First-principles data

Ba<sub>2</sub>TiGe<sub>2</sub>O<sub>8</sub> (barium titanium germanate) (#35) / B3LYP / calculated minimum direct band gap 5.87 eV
NaInO<sub>2</sub> (sodium indate) (#166) / rev-vdW-DF2 / calculated band-gap energy 2.00 eV; vs lab value: band gap 3.9 eV (powder)
bismuthinite (bismuth trisulfide) / rev-vdW-DF2, Reuss's bound, as under hydrostatic pressure / B<sub>0</sub> 35 GPa; vs lab value: bulk modulus 36.6 GPa (pressure-volume equation of state)
Ba2YCu3O7 (Pmmm) / r2SCANh / B<sub>0</sub> 126 GPa; vs lab value: bulk modulus 72.5 GPa (200 K, bulk YBCO with microcracks)
rocksalt ytterbium monoselenide (#225) / HSE06 hybrid DFT / calculated band-gap energy 1.26 eV; vs lab value: optical gap 1.5 eV (optical absorption)
A-type lanthanum(III) oxide / LAK / C<sub>33</sub> 133 GPa / C<sub>44</sub> 58.6 GPa / C<sub>66</sub> 42.3 GPa
ZnMn<sub>2</sub>As<sub>2</sub> (#164) / r2SCAN+rVV10 / E<sub>coh</sub> 3.24 eV/atom
CsCl-type CoHf / vdW-DF-cx / Hf spin moment 0.02 Bohr magnetons / Co spin moment 0.33 Bohr magnetons
hexagonal Mn<sub>5</sub>Si<sub>3</sub> (#193) / GGA-PBEsol / unit cell dimension a 6.686 angstrom / lattice constant c 4.569 angstrom; vs lab value: a = 6.91, c = 4.81 Å (D8_8)
NaV2O4 (C2/c) / r2SCAN0 / magnetic moment per atom 0.43 μB per atom
BaMnO<sub>3</sub> (barium manganite) (#186) / r2SCAN+U (remark: the highest polar mode's) / ω<sub>TO</sub>(Γ) 611 cm-1
NdB<sub>6</sub> (neodymium hexaboride) (#221) / r2SCAN-L / formation energy from the elements -0.51 eV/atom; vs lab value: formation enthalpy -327 kJ/mol, or -0.484 eV per atom (at 298 K)
rock-salt HfN (Fm-3m) / r2SCAN0 / formation energy from the elements -1.87 eV/atom; vs lab value: formation enthalpy -369.4 kJ/mol (NaCl type)
Bi<sub>2</sub>MnTe<sub>4</sub> (manganese bismuth telluride) (#166) / r2SCAN+rVV10 (remark: without LO-TO splitting) / ω<sub>max</sub>(Γ) 157 cm-1
1T-platinum(IV) sulfide / revPBE (remark: it relaxed far from the starting structure; the highest of several in any direction) / longitudinal optical phonon frequency at the Γ point 314 cm-1
beta-FeB (Pnma) / GGA-PBEsol / formation energy from the elements -0.44 eV/atom; vs lab value: formation enthalpy -71.2 kJ/mol (orthorhombic)
CaTa2O6 (Pnma) / B3LYP / low-frequency dielectric constant 44.7; vs lab value: CaTa2O6 (phase not stated): static permittivity 21.2 (microwave dielectric ceramic)
thenardite (anhydrous sodium sulfate) / DFT-LDA / unit cell dimension a 5.753 angstrom / b 9.540 angstrom / lattice constant c 12.058 angstrom; vs lab value: a = 5.86 Å (oF56, on the paper's own axes)
Fe<sub>2</sub>P (diiron phosphide) (#189) / r2SCAN+rVV10 / C<sub>33</sub> 351 GPa / C<sub>44</sub> 132 GPa / C<sub>66</sub> 118 GPa
orthorhombic calcium zirconium oxide (#62) / LAK / mean atomic volume 13.2 A^3/atom; vs lab value: volume 12.87 Å³/atom (diffraction)
Ag1 I3 O9 Pd1 (No. 2) / revPBE+D3 / formation energy from the elements -0.21 eV/atom
rhombohedral BiI3 (R-3) / r2SCAN+rVV10, corrected for spin-orbit coupling / formation energy from the elements -0.43 eV/atom; vs lab value: formation enthalpy -150 kJ/mol (298 K)
spinel zinc gallate (#227) / r2SCAN+D3 / C<sub>33</sub> 275 GPa / C<sub>44</sub> 119 GPa / C<sub>66</sub> 119 GPa
barite (barium sulfate) / revTPSS / formation energy from the elements -2.25 eV/atom; vs lab value: formation enthalpy -1473.2 kJ/mol, or -2.5448 eV/atom (298 K)